{"formula": "B20 MnSi", "experiment": "volume = 11.82 Å³/atom (diffraction)", "xc": "PBEsol", "cell volume per atom [Å^3/atom]": 11}
{"formula": "HfTi2W3N6", "sg": "#156", "xc": "PET-OMAD-S (machine-learned potential)", "cell volume per atom [Å^3/atom]": 10}
{"formula": "In3AlAs4", "sg": "Cm", "case": "+1% uniaxial strain along [100]", "xc": "PET-MAD-S 1.6+D3(BJ) (machine-learned potential)", "cell volume per atom [Å^3/atom]": 27}
{"formula": "PtPdSi2", "sg": "#11", "xc": "SevenNet-l3i5 (machine-learned potential)", "cell volume per atom [Å^3/atom]": 15}